- Mg2GeO4 (space group P-3m1): SevenNet-l3i5 (machine-learned potential) volume 11.4 Å³/atom; vs measured: Mg2GeO4 (Fd-3m): volume 10.01 Å³/atom (diffraction)
- orthorhombic GePb3C3Sn (space group Pmm2): rVV10 volume 22.2 Å³/atom